Calculated properties

Crystal	Symmetry	Case	measured	Functional	Remark	Result
Ge2Si3O10	#5	-	-	PBE0@PBE	-	theoretical widest gap near the Fermi level 7.150 eV; theoretical gap between filled and empty levels 7.150 eV
MoW2S3Se3	-	iodine substituting for selenium (site 3 of 3) in a sheet, 11.1% I-doped	-	PBE0@PBE	doubtful	theoretical widest gap near the Fermi level 1.647 eV
delafossite CuLaO2	-	neutral oxygen monovacancy, (0001) biaxial strain ε = -1.5% (indexed on the ordered crystal's axes), 28 atoms per cell	-	PBE+D4	-	theoretical widest gap near the Fermi level 1.547 eV; theoretical gap between filled and empty levels 1.547 eV
BN	I-4m2	Si substituting for B, under -2% of biaxial strain in the (001) plane, 12.5% Si	undoped BN (phase not stated): band gap = 6.4 eV (300 K, indirect)	GFN1-xTB (tight binding)	-	theoretical widest gap near the Fermi level 4.270 eV; theoretical gap between filled and empty levels 0.000 eV
spinel CdGa2O4	Fd-3m	neutral H interstitial, 28-atom cell	undoped CdGa2O4 (Fd-3m): band gap = 3.5 eV (powder, diffuse reflectance)	GGA-PBEsol	-	theoretical widest gap near the Fermi level 1.567 eV; theoretical gap between filled and empty levels 0.000 eV
lithium silver beryllium phosphide Li3AgBe4P4	#107	-	-	PBEsol+D3	-	theoretical widest gap near the Fermi level 0.774 eV; theoretical gap between filled and empty levels 0.774 eV
hafnium zirconium titanium oxide HfZrTi2O8	#6	-	-	GGA-PBEsol	-	theoretical widest gap near the Fermi level 3.497 eV; theoretical gap between filled and empty levels 3.497 eV
zinc-blende AlP	F-43m	Pb substituting for Al, 1 in 16	undoped AlP (F-43m): band gap = 2.45 eV (300 K, indirect absorption edge)	r²SCAN	-	theoretical widest gap near the Fermi level 1.300 eV; theoretical gap between filled and empty levels 0.000 eV